Computed values

We ran GGA-PBEsol on the (10-10) surface of IrCo3Ni2 in P-3m1 (6.6 Å film) and found that its net magnetic moment is 1.1 μB per atom.
We ran GGA-PBEsol on the (0 0 1) surface of stranskiite (CuZn$_{2}$As$_{2}$O$_{8}$) (12.6 Å film) and found that its net magnetic moment is 0.1 μB per atom.
When monoclinic Pd$_{2}$Ni$_{3}$ in C2/m, monoclinic is calculated with GGA-PBEsol, the net magnetic moment is 0.5 μB per atom.
As measured, Ni3Pt (Pm-3m) has a saturation moment per atom of 0.415 μB (Cu3Au type, 0 K, ordered state). We ran GGA-PBE on L12 Ni3Pt in Pm-3m and found that its net magnetic moment is 0.6 μB per atom.
We ran r2SCAN+rVV10 on a sheet of MnFeP2S6 in C2 (2 layers) and found that its net magnetic moment is 0.9 μB per atom.
When a (001)-oriented slab of Co (about 12 Å thick, with Cu for the outermost Co) is calculated with GGA-PBE, the net magnetic moment is 1.2 μB per atom.
We ran GGA-PBE on a sheet of NiPSe2S (remark: not the ground state) and found that its net magnetic moment is 0.4 μB per atom.
As measured, MnFe2Si (Fm-3m) has a saturation moment per atom of 0.525 μB (magnetization). We ran GGA-PBEsol on full-Heusler MnFe$_{2}$Si and found that its net magnetic moment is 0.7 μB per atom.
We ran AM05 on the (0 0 1) orthorhombic CoPt surface in Pmma, orthorhombic (4.6 Å film) and found that its net magnetic moment is 1.3 μB per atom.
We ran r²SCAN on CoMnCTe in Pmn21 and found that its net magnetic moment is 0.6 μB per atom.
We ran LDA on the (110) surface of Heusler Co2FeGe in Fm-3m (6.0 Å film) and found that its net magnetic moment is 1.2 μB per atom.
When a freestanding sheet of 1T-CrTe$_{2}$ in P$\bar{3}$m1, trigonal (3 layers) is calculated with rVV10, the net magnetic moment is 0.8 μB per atom.